Computed values

| Crystal | Space group | Functional | Remark | E_f [eV atom⁻¹] | expt. |
|---|---|---|---|---|---|
| Sc4S2TeSeH4 | C2/m | PET-OMAD-S (machine-learned potential) | - | -1.3 | - |
| TlPS2TeSe | P1 | LDA | - | -0.1 | - |
| In3ScAl2Sb6 | Pmm2 | optB88-vdW | doubtful: it includes the strain energy of another functional's geometry | -0.2 | - |
| Sc3SeS | P2/m | PBEsol | - | -1.5 | - |
| Cu2SiS3 | Cmc2_1 | SevenNet-0 (machine-learned potential) | - | -0.4 | - |
| ZnBi2F8 | C2/m | r2SCAN+rVV10 | - | -2.6 | - |
| Ta2NbVS8 | Pmm2 | r2SCAN+rVV10 | - | -1.2 | - |
| MoVSi | P4/nmm | SCAN | - | -0.4 | - |
| MgCd3Se3Te | P3m1 | r2SCAN | - | -0.9 | - |
| Ta4Co3 | P6/mmm | r2SCAN | - | -0.1 | - |
| LiVOsGe | F-43m | LDA | - | -0.3 | - |
| Tl2SiSe3 | P-1 | r2SCAN | - | -0.6 | - |
| ZrNiGe | P-62m | LDA | doubtful: it includes the strain energy of another functional's geometry | -0.8 | - |
| NbZr2TiN2 | Amm2 | HSE06 | doubtful: it includes the strain energy of another functional's geometry | -1.3 | - |
| CaAg3Ga | I4mm | HSE06 | - | -0.2 | - |
| IrSiGe | Pmn2_1 | PBEsol | - | -0.4 | - |
| Nb3Pt2 | I4/mmm | r2SCAN | - | -0.6 | - |
| Cs3LuBrCl5 | P1 | r2SCAN+D3(BJ)-ATM+SOC | - | -2.5 | - |
| TaRhRuCu | F-43m | HSE06 | - | -0.4 | - |
| Ba4P2S | Cmce | PBEsol+D3(BJ) | doubtful: it includes the strain energy of another functional's geometry | -1.2 | - |
| ordered ZnSi0.5Ge0.5Sb2 | I-4 | rev-vdW-DF2 | - | 0.0 | - |
| HfZrTiS2Se4 | Cm | rev-vdW-DF2 | - | -1.4 | - |
| ordered In0.8Al0.2P | Imm2 | rev-vdW-DF2 | doubtful: it includes the strain energy of another functional's geometry | -0.3 | - |
| ZrPdIn | Cmcm | PBEsol | - | -0.6 | - |
| Ba4O3 | P-43m | PBEsol | - | -2.2 | - |
| PdPt5Cu2 | I4/mmm | LDA | doubtful: it includes the strain energy of another functional's geometry | -0.1 | - |
| SrMgPt2Sn | I-4m2 | r2SCAN | - | -0.9 | - |
| SrGeAs2O8 | C2/m | vdW-DF-cx | - | -1.8 | - |
| NbVMo | P3m1 | SevenNet-l3i5 (machine-learned potential) | - | -0.1 | - |
| LuCuGe | P6_3mc | r2SCAN+SOC | - | -0.7 | - |
| PdAu3 | Imm2 | PET-MAD-S 1.6 (machine-learned potential) | - | 0.0 | PdAu3 (alloy, Fm-3m): formation enthalpy -32 kJ/mol, or -0.082 eV/atom (298 K, direct reaction calorimetry) |
| CsBeAs | C2/m | PET-MAD-S 1.6 (machine-learned potential) | - | -0.6 | - |